{"compound": "Ca3Y2Si3O12", "space_group": "Pnma", "method": "HSE06", "calculated minimum direct energy gap [eV]": 6.50}
{"compound": "intermetallic Gd₃Ni₂Ga₉ (011)", "space_group": "Immm", "method": "r2SCAN", "work function Φ [eV]": 4.10}
{"compound": "lithium manganese titanium oxide Li₄Mn₃Ti₂O₁₀", "space_group": "P-1", "method": "r²SCAN+U", "rigidity modulus [GPa]": 54, "Young modulus [GPa]": 132}
{"compound": "scandium palladium telluride Sc₇Pd₂Te₂", "space_group": "Imm2", "system": "(031) face", "method": "r2SCAN", "γ_surf [J m⁻²]": 1.05}
{"compound": "GeK₄Se₄", "space_group": "P2₁", "method": "HSE06", "calculated band gap [eV]": 2.83, "expt.": "GeK4Se4 (cubic): band gap = 2.46 eV"}
{"compound": "intermetallic Sc₃Ir", "space_group": "Pnma", "method": "r2SCAN", "rigidity modulus [GPa]": 32, "Young modulus [GPa]": 86}
{"compound": "zinc manganese telluride ZnMn₃Te₄", "space_group": "P-43m", "system": "neutral Te vacancy", "method": "r²SCAN+rVV10", "change in total cell magnetization due to one vacancy [μB]": 0.00}
{"compound": "InVO2", "space_group": "C2/m", "method": "r2SCAN", "ΔEf [eV atom⁻¹]": -2.00}
{"compound": "lithium mercury tin selenide Li₂HgSnSe₄", "space_group": "Pc", "method": "HSE06", "calculated band gap [eV]": 2.18, "expt.": "Li2HgSnSe4 (Pmn21): band gap = 1.93 eV (single crystal)"}
{"compound": "manganese chromium selenide Mn₃CrSe₆", "space_group": "R-3", "method": "r²SCAN+rVV10", "maximum on-site magnetic moment [μB]": 4.03, "Js [T]": 0.85, "magnitude of the spin polarization at the Fermi level [%]": 100, "magnetic energy difference ΔE = E_other − EFM (lowest-energy other order) [meV per magnetic atom]": 44}
{"compound": "lanthanum gallium selenide LaGaSe₂", "space_group": "R-3m", "method": "r²SCAN+rVV10", "bulk modulus B [GPa]": 40}
{"compound": "La₅PTe₄", "space_group": "I4/mmm", "method": "r²SCAN+rVV10", "mass per unit volume [g/cm3]": 6.32, "signed distance to the hull of all other phases (positive above) [meV/atom]": 36, "cohesive energy Ec [eV atom⁻¹]": 5.31, "DOS at EF [per eV per atom]": 0.54}
{"compound": "lanthanum magnesium silicide LaMgSi₂", "space_group": "I4₁/amd", "system": "(112) face", "method": "r2SCAN", "work function Φ [eV]": 3.62}
{"compound": "zinc-blende AlP", "space_group": "F-43m", "system": "no spin", "method": "r2SCAN", "calculated minimum direct energy gap [eV]": 3.91, "expt.": "AlP (F-43m): smallest direct gap = 3.62 eV (experimental value from Madelung's handbook)"}
{"compound": "Ti3Si2", "space_group": "P4/mbm", "method": "r2SCAN", "elongation of the Wulff shape": 1, "flatness of the equilibrium crystal shape": 1.04, "average surface energy of the equilibrium crystal shape [J m⁻²]": 2.207, "formation energy of a 5-nanometer particle [eV atom⁻¹]": -0.534, "sphericity (Wulff construction)": 0.96}
{"compound": "Ga₂O₇Sb₂Sr", "space_group": "R32", "method": "r²SCAN+rVV10", "mass per unit volume [g/cm3]": 4.85, "signed distance to the hull of all other phases (positive above) [meV/atom]": 53, "cohesive energy Ec [eV atom⁻¹]": 4.84}